CsSmCdTe3 (Cmcm): calculated and measured properties

Volume
- calculated, DFT-PBE: 40.1 Å³/atom
- calculated, HSEsol: 37.46 Å³/atom
- calculated, HSE06+D3: 35.6 Å³/atom
- calculated, r2SCAN+rVV10: 37.7 Å³/atom
- calculated, DFT-r2SCAN: 39.26 Å³/atom
- expt.: 37.87 Å³/atom (293 K, diffraction)

Density
- calculated, DFT-PBE: 5.37 g/cm³
- calculated, HSEsol: 5.75 g/cm³
- calculated, r2SCAN+rVV10: 5.69 g/cm³
- calculated, DFT-r2SCAN: 5.49 g/cm³
- calculated, HSE06+D3: 6.05 g/cm³
- expt.: 5.689 g/cm³ (orthorhombic, X-ray density)